| formula | symmetry | case | theory | remark | result | experiment |
|---|---|---|---|---|---|---|
| tetragonal MnCaF4 | I4/mcm | +1.2% biaxial strain in the (001) plane | SevenNet-l3i5 (machine-learned potential) | - | energy relative to the unstrained cell 1.654 meV/atom; mean in-plane stress, positive in tension 1.624 GPa | - |
| hexagonal Nb3YC3 | P-6m2 | - | DFT (PBE) | - | calculated band gap 0.00 eV | - |
| orthorhombic SnZnHg3Pt3 | Pmm2 | - | DFT (LDA) | - | density of states within about 0.2 eV of the Fermi level 0.318 states/eV per atom | - |
| Zn4Te2SSe | P1 | - | PET-OMat-S (machine-learned potential) | - | volume 25.6 Å³ per atom | - |
| monoclinic ordered W0.75Mo0.25 | P2/m | -1.5% uniaxial strain along [100] | EAM (force field) | - | energy relative to the unstrained cell 4.461 meV/atom; uniaxial stress, positive in tension -6.127 GPa | - |
| ScZnInO4 | R3m | +0.75% biaxial strain in the (11-20) plane | DFT (r2SCAN) | - | hole mass (harmonic mean over directions) 1.886 m_e; energy relative to the unstrained cell 0.844 meV/atom; mean in-plane stress, positive in tension 1.584 GPa | - |
| orthorhombic ordered Mg0.25Cd0.25Zn0.5O | Pmm2 | - | MACE-MPA-0 (machine-learned potential) | without LO-TO splitting | top optical phonon 517 cm⁻¹ | - |
| 2H-silicon carbide | - | started as wurtzite | DFT (LDA) | - | energy relative to the P63mc structure 3.29 meV/atom | - |
| cubic zinc oxide | F-43m | -4.5% biaxial strain in the (110) plane, other dimensions held | Tersoff (force field) | without LO-TO splitting | top optical phonon 795 cm⁻¹ | ZnO (P63mc): highest zone-centre phonon = 552 cm⁻¹ (the silent B1 mode, at 10 K, by inelastic neutron scattering, on a single crystal) |
| tetragonal CuCdO2 | P-4m2 | - | DFT (PBEsol) | - | density of states within about 0.2 eV of the Fermi level 0.246 states/eV per atom; mean Fermi velocity 4.798 10⁵ m/s | - |
| orthorhombic GaMo | Cmcm | - | optB88-vdW | - | density of states within about 0.2 eV of the Fermi level 0.806 states/eV per atom; mean Fermi velocity 3.731 10⁵ m/s | - |
| hexagonal VZnNa2O4 | P-6m2 | - | DFT (PBE) | - | volume 13.5 Å³ per atom | - |
| WMoS2Se2 | P3m1 | at 0.5 GPa | PBE+D3(BJ) | - | hole mass (harmonic mean over directions) 0.768 m_e | - |
| hexagonal SnNi2Au | P-6m2 | - | SevenNet-l3i5 (machine-learned potential) | - | elastic constant C44 48.53 GPa; Poisson's ratio (Hill average) 0.424 | - |
| trigonal In2Cu | P-3m1 | at 1 GPa | PBE+D3(BJ) | - | density of states within about 0.2 eV of the Fermi level 0.329 states/eV per atom; mean Fermi velocity 11.12 10⁵ m/s | - |
| monoclinic AlGa3In2N6 | Cm | -1.5% biaxial strain in the (100) plane | DFT (PBEsol) | - | energy relative to the unstrained cell 6.570 meV/atom; mean in-plane stress, positive in tension -5.566 GPa | - |